First-principles data

compound & symmetry & system & method & remark & result & experiment \\
\hline
ScTe & P4/nmm & - & HSE06 & - & calculated energy gap 0.0 eV & - \\
KTaF6 (potassium tantalum fluoride) & #132 & same cell size and shape as AgTaF6 & HSE06 & - & calculated smallest direct gap 8.579 eV & - \\
ScAl2In3Se6 (scandium aluminum indium selenide) & #8 & - & MACE-MPA-0 (machine-learned potential) & - & formation energy -0.8 eV/atom & - \\
Al2As5B2In & #44 & - & PBE0 & - & cell volume per atom 20 Å3/atom & - \\
BaNi3 intermetallic & #166 & +1% uniaxial strain parallel to [0001] & HSE06 & - & cell volume per atom 19 Å3/atom & - \\
Hg2Mg2Se3Te & #156 & under biaxial strain of +1% in the (0001) plane & GW (G₀W₀@HSE06) & - & calculated energy gap 1.0 eV & - \\
Ta5Mo2 intermetallic & #139 & - & HSE06 & without LO-TO splitting & highest optical phonon frequency at Γ 238 cm⁻¹ & - \\
Ge2Sn2S3Te & Amm2 & - & rVV10 & - & calculated smallest direct gap 0.796 eV & - \\
La2GaFeO6 (lanthanum gallium iron oxide) & #148 & - & PBEsol+DMFT & not the ground state & largest local d moment surviving at long times in the paramagnet 4.676 μB; max. d-shell μ_inst 4.706 μB & - \\
AlAs5B4 & #160 & - & HSE06 & doubtful: it includes the strain energy of another functional's geometry & formation energy -0.1 eV/atom & - \\
Ba3GeO & #74 & - & MACE-MPA-0 (machine-learned potential) & without LO-TO splitting & highest optical phonon frequency at Γ 268 cm⁻¹ & - \\
LiAlO2 (lithium aluminum oxide) & #166 & - & r²SCAN & - & cell volume per atom 10 Å3/atom & LiAlO2 (P41212): volume 10.52 Å³/atom (diffraction) \\
Fe2Ni2Al intermetallic & #166 & - & LDA & - & mean density of states in a window of roughly ±0.2 eV centred on EF 1.042 states/eV per atom; spin polarization around the Fermi energy -61.72 %; largest single-site spin moment (m_max) 2.617 μB & - \\
ordered Mo0.25W0.75 & #71 & under biaxial strain of +2% in the (010) plane & EAM (force field) & - & cell volume per atom 16 Å3/atom & - \\
CdPtSn2O6 (cadmium platinum tin oxide) & #65 & -1.5% uniaxial strain parallel to [001] & MACE-MPA-0 (machine-learned potential) & - & softest optical mode frequency at q = 0 (negative if unstable) 53.77 cm⁻¹ & - \\
In5As4Sb & Imm2 & - & PBEsol & - & bulk modulus K 52 GPa & - \\